We ran DFT-LDA on Cs3P in Fm-3m, cubic (at 2 gigapascals) and found that its unit cell dimension a is 8.143 Å, its calculated density is 5.286 g cm⁻³, its avg. NN distance rNN is 3.526 Å and its mean P-site bond distance (CN = 8) is 3.526 Å.
When Ti3Ta3Al2C4 in P-3m1, trigonal (-1.2% (0001) biaxial strain) is calculated with GGA-PBE, the unit cell dimension a is 3.059 Å, the lattice parameter c is 19.06 Å, the calculated density is 8.472 g cm⁻³, the avg. NN distance rNN is 2.262 Å, the shortest center-to-vertex distance in the Ta coordination polyhedron is 2.172 Å and the longest Ta–X distance (X = first-shell neighbor) is 2.213 Å.
We ran r²SCAN on SnSi2GeO8 in P-1 and found that its unit cell dimension a is 4.414 Å, its unit cell dimension b is 5.196 Å, its lattice parameter c is 5.198 Å, its calculated density is 5.669 g cm⁻³ and its avg. NN distance rNN is 1.806 Å.
We ran r²SCAN on MgZnSi2O6 in C2/c, monoclinic and found that its unit cell dimension a is 9.680 Å, its unit cell dimension b is 9.072 Å, its lattice parameter c is 5.281 Å, its calculated density is 3.699 g cm⁻³, its avg. NN distance rNN is 1.695 Å and its ∠(a, c) of the conventional cell is 110.5 degrees.
When K2TiMoO6 in P4/mmm, tetragonal (at 10 gigapascals) is calculated with r²SCAN, the unit cell dimension a is 3.848 Å, the lattice parameter c is 7.751 Å, the calculated density is 4.601 g cm⁻³, the avg. NN distance rNN is 2.053 Å, the shortest center-to-vertex distance in the O coordination polyhedron is 1.853 Å and the longest O–X distance (X = first-shell neighbor) is 2.023 Å.
When delta2-molybdenum mononitride (-0.8% (11-20) biaxial strain) is calculated with GGA-PBEsol, the unit cell dimension a is 2.819 Å, the lattice parameter c is 5.601 Å, the calculated density is 9.409 g cm⁻³, the avg. NN distance rNN is 2.149 Å, the shortest center-to-vertex distance in the N coordination polyhedron is 2.149 Å and the longest N–X distance (X = first-shell neighbor) is 2.152 Å. As measured, unstrained MoN (hexagonal) has a density of 9.18 g/cm³ (theoretical density).
When Sb2SiO5 in Cmc21 is calculated with GGA-PBE (remark: doubtful), the unit cell dimension a is 15.77 Å and the unit cell dimension b is 5.300 Å.
We ran GGA-PBE on ZnCdTe2 in P3m1, trigonal and found that its unit cell dimension a is 4.510 Å, its lattice parameter c is 29.85 Å, its calculated density is 5.470 g cm⁻³, its avg. NN distance rNN is 2.749 Å, its shortest center-to-vertex distance in the Zn coordination polyhedron is 2.680 Å and its longest Zn–X distance (X = first-shell neighbor) is 2.736 Å.
When MgCoAu in Amm2 is calculated with GGA-PBE, the unit cell dimension a is 4.321 Å, the unit cell dimension b is 8.591 Å, the lattice parameter c is 5.092 Å, the calculated density is 9.844 g cm⁻³, the avg. NN distance rNN is 2.604 Å and the shortest center-to-vertex distance in the Mg coordination polyhedron is 2.702 Å.
We ran PBE+D3(BJ) on W4Se5Te3 in P3m1, trigonal (-1.5% (0001) biaxial strain) and found that its unit cell dimension a is 3.310 Å, its lattice parameter c is 26.46 Å, its calculated density is 10.01 g cm⁻³, its avg. NN distance rNN is 2.579 Å, its shortest center-to-vertex distance in the Se coordination polyhedron is 2.533 Å and its longest Se–X distance (X = first-shell neighbor) is 2.542 Å.
When GeSc2Se2Te2 in I-4m2, tetragonal (-1.6% (001) biaxial strain) is calculated with GGA-PBEsol, the unit cell dimension a is 5.499 Å, the lattice parameter c is 11.45 Å, the calculated density is 5.523 g cm⁻³, the avg. NN distance rNN is 2.747 Å, the shortest center-to-vertex distance in the Ge coordination polyhedron is 2.752 Å and the longest Ge–X distance (X = first-shell neighbor) is 2.898 Å.
When Li2ZrTeO6 in R3, rhombohedral (+0.8% (0001) biaxial strain) is calculated with GGA-PBE, the unit cell dimension a is 5.266 Å, the lattice parameter c is 13.94 Å, the calculated density is 4.892 g cm⁻³, the avg. NN distance rNN is 1.979 Å, the shortest center-to-vertex distance in the Li coordination polyhedron is 2.033 Å and the longest Li–X distance (X = first-shell neighbor) is 2.035 Å. In the lab, unstrained Li2ZrTeO6 (R3) shows a = 5.172, c = 13.847 Å (powder XRD).
We ran GGA-PBE on TiMoN2 in P-6m2, hexagonal (+1.6% (0001) biaxial strain) and found that its unit cell dimension a is 2.912 Å, its lattice parameter c is 5.546 Å, its calculated density is 7.004 g cm⁻³, its avg. NN distance rNN is 2.170 Å, its shortest center-to-vertex distance in the Mo coordination polyhedron is 2.161 Å and its longest Mo–X distance (X = first-shell neighbor) is 2.161 Å.
We ran GGA-PBE on SrPbHfZrO6 in R3m, rhombohedral and found that its unit cell dimension a is 5.888 Å, its lattice parameter c is 14.61 Å, its calculated density is 7.505 g cm⁻³ and its avg. NN distance rNN is 2.155 Å.
When perovskite-type Mn4C (-1% (111) biaxial strain) is calculated with GGA-PBE (remark: doubtful), the unit cell dimension a is 3.756 Å, the calculated density is 7.264 g cm⁻³, the avg. NN distance rNN is 2.031 Å, the shortest center-to-vertex distance in the Mn coordination polyhedron is 1.878 Å, the longest Mn–X distance (X = first-shell neighbor) is 2.671 Å and the (111) out-of-plane strain is 0.700 %. When unstrained Mn4C (Pm-3m) is measured, a = 3.873 Å (X-ray powder diffraction).
When MnGeN2 (manganese germanium nitride) in P3m1, trigonal (-2% (0001) biaxial strain) is calculated with GGA-PBE (remark: not the ground state), the unit cell dimension a is 2.983 Å, the lattice parameter c is 5.685 Å, the calculated density is 5.898 g cm⁻³, the avg. NN distance rNN is 1.913 Å, the shortest center-to-vertex distance in the N coordination polyhedron is 1.908 Å and the longest N–X distance (X = first-shell neighbor) is 2.091 Å. In the lab, unstrained MnGeN2 (MgGeN2 type, orthorhombic, Pna21) shows a density of 5.15 g/cm³ (hydrostatic displacement in CCl4).